{"compound": "CaHfAu8Sb4", "space_group": "C2/m", "method": "vdW-DF", "atomic volume [Å³ per atom]": 23}
{"compound": "Au₉Ag₂CuIn₃", "space_group": "P3m1", "method": "rev-vdW-DF2", "atomic volume [Å³ per atom]": 20}
{"compound": "SiC (carborundum)", "space_group": "P3m1", "system": "+1% uniaxial strain along [0001]", "method": "GFN1-xTB (tight binding)", "atomic volume [Å³ per atom]": 11, "observed": "unstrained SiC (24-layer polytype, R3m): volume 10.37 Å³/atom (diffraction)"}
{"compound": "BaCaZrSnO₆", "space_group": "F-43m", "method": "PET-OMAD-S (machine-learned potential)", "atomic volume [Å³ per atom]": 14}
{"compound": "Mg2SnSiO6", "space_group": "R3", "method": "DFT (PBEsol)", "atomic volume [Å³ per atom]": 10}
{"compound": "GaB₄P₅", "space_group": "Cm", "method": "PET-OMAD-S (machine-learned potential)", "atomic volume [Å³ per atom]": 13}
{"compound": "TiOsAs", "space_group": "P31m", "method": "MACE-MPA-0 (machine-learned potential)", "atomic volume [Å³ per atom]": 15}
{"compound": "GeSn₂N₄", "space_group": "P2₁/m", "system": "+2% uniaxial strain along [001]", "method": "DFT (PBEsol)", "atomic volume [Å³ per atom]": 15}